First-principles data

GGA-PBEsol predicts that CaB₂S₄ (Cccm, #66) has a volume of 17.4 A^3/atom.

r2SCAN+D3(BJ)-ATM predicts that VS₂IBr (P1̄, #2) has a volume of 25.1 A^3/atom.

GGA-PBEsol gives Sr₂O₅I (C2, #5) a volume of 18.0 A^3/atom.

r2SCAN0 gives AgGaSe₂O₈ (C2/m, #12) a computed E_gap of 4.29 eV.

r2SCAN0 predicts that C₃IN (P2₁/m, #11) (at 3 GPa) has a computed min. direct gap of 4.732 eV.

HSE predicts that antiperovskite Sc₃InN (Pm3̄m, #221) (-2% uniaxial strain along [111]) has a volume of 17.4 A^3/atom. Measurements on unstrained Sc3InN (Pm-3m) find a volume of 17.60 Å³/atom (diffraction).

GGA-PBEsol predicts that Cd₇HgS₈ (P3m1, #156) has an electron band mass of 0.10 mₑ.

SG4 predicts that InGa₂Sb₃ (I4̄m2, #119) has a volume of 30.4 A^3/atom.